crystal; symmetry; lab value; method; volume per atom [A^3/atom]
tetragonal silver(II) oxide; -; volume = 13.31 Å³/atom (diffraction); DFT-r2SCAN; 13.4
Sr₁₁Ge₄N₆; No. 125; volume = 23.56 Å³/atom (173 K, diffraction); DFT-r2SCAN; 23.6